DFT results

Formula & Symmetry & System & Method & Remark & Result & observed \\
\hline
CTe2 & Pbcn & - & HSE06+D3 & - & calculated direct band gap 1.596 eV; hole eff. mass (directional harmonic avg.) 0.490 mₑ & - \\
ZrSeTe & I2_12_12_1 & - & rMGGAC & - & calculated direct band gap 1.917 eV & - \\
TlPbI2Br & Pmmm & - & GLLB-SC & - & calculated direct band gap 2.664 eV & - \\
ordered Hf0.75Zr0.25S1.25Te0.75 & P3m1 & +1.6% biaxial strain in the (0001) plane & HSE06+D3(BJ) & - & calculated direct band gap 0.739 eV & - \\
SnGe3Si10 & R3m & +2% biaxial strain in the (0001) plane & HSE06 hybrid DFT & - & calculated direct band gap 0.471 eV & - \\
ordered Hf0.25Zr0.5Ti0.25O2 & C222 & -3% biaxial strain in the (010) plane & DFT (PBEsol) & - & calculated direct band gap 3.391 eV & - \\
1T-PtS2 & - & - & M06-SX & - & calculated direct band gap 1.857 eV & - \\
LiCN & Cc & at 0.5 GPa & HSE06 hybrid DFT & - & calculated direct band gap 6.786 eV; isotropic shear modulus μ (Hill approximation) 7.76 GPa; polycrystalline Young's modulus (Hill) 21.35 GPa; ν (Hill average) 0.375; polycrystalline P-wave velocity 5.474 km/s; polycrystalline shear wave velocity 2.450 km/s & - \\
RbH2I & Pmmn & - & DSH & - & calculated direct band gap 7.348 eV & - \\
BeZn3Se4 & P-43m & - & HSE06 hybrid DFT & - & calculated direct band gap 2.924 eV; hole eff. mass (directional harmonic avg.) 0.341 mₑ & - \\
ZnTe & P6_422 & at 4 GPa & TPSSh & - & calculated direct band gap 1.476 eV & ZnTe (cubic, F-43m) at ambient pressure: band gap = 2.26 eV (300 K) \\
C32H34N2O2Te2 & P-1 & - & r2SCAN+rVV10 & - & calculated direct band gap 0.856 eV & - \\
Sr2SnH8 & C2/m & -2% biaxial strain in the (001) plane & r2SCAN meta-GGA & - & calculated direct band gap 3.050 eV & - \\
KNbO3 & Amm2 & +1.5% shear strain between [001] and [100] & r2SCAN-L & doubtful: the cells may differ in a second way, such as a distortion that only some of them made, so their differences needn't come from the stated change & calculated direct band gap 3.075 eV & - \\
CaSnN2 & P4/nmm & on the lattice of CaZrN2 & HSE06 hybrid DFT & - & calculated direct band gap 2.186 eV; median optical transition energy 7.134 eV & unstrained CaSnN2 (R-3m): band gap = 2.3 eV (UV-vis diffuse reflectance) \\
Be4Zn2Se5Te & P3m1 & +0.5% biaxial strain in the (0001) plane & r2SCAN meta-GGA & - & calculated direct band gap 2.418 eV & - \\
C10H8N2Te2 & P2_1/c & - & HSE06+D3(BJ) & - & calculated direct band gap 3.236 eV & - \\
Pb3SnSe3Te & Amm2 & -3% biaxial strain in the (001) plane, other dimensions held & CAM-B3LYP & doubtful: the run may have ended in a false, metastable or unconverged electronic or spin state & calculated direct band gap 0.966 eV & - \\
Cd8Mg2SeSTe8 & P1 & at 1.5 GPa & Hartree-Fock & - & calculated direct band gap 7.410 eV & - \\
chalcopyrite ZnSiP2 & I-42d & -0.8% biaxial strain in the (110) plane & HSE06 hybrid DFT & - & calculated direct band gap 1.916 eV; hole eff. mass (directional harmonic avg.) 0.298 mₑ; energy relative to the unstrained structure 1.525 meV per atom; mean in-plane stress (negative in compression) -1.615 GPa & unstrained ZnSiP2 (I-42d): smallest direct gap = 2.96 eV (300 K, electroreflectance), hole mass = 0.4 m_e \\
PbLiSeF & P4/nmm & - & HSE06 hybrid DFT & - & calculated direct band gap 2.207 eV; hole eff. mass (directional harmonic avg.) 0.749 mₑ & - \\
RaAg2SiS4 & I222 & +3.6% shear strain between [010] and [001] & HSE06 hybrid DFT & - & calculated direct band gap 2.732 eV; hole eff. mass (directional harmonic avg.) 0.511 mₑ; energy relative to the unstrained structure 1.429 meV per atom; shearing stress (τ) 0.668 GPa & - \\
C2H3P & Cmc2_1 & - & DD-r2SCANH & - & calculated direct band gap 6.375 eV & - \\
BaCdTiSe4 & P2_1/m & - & r2SCAN meta-GGA & - & calculated direct band gap 1.859 eV & - \\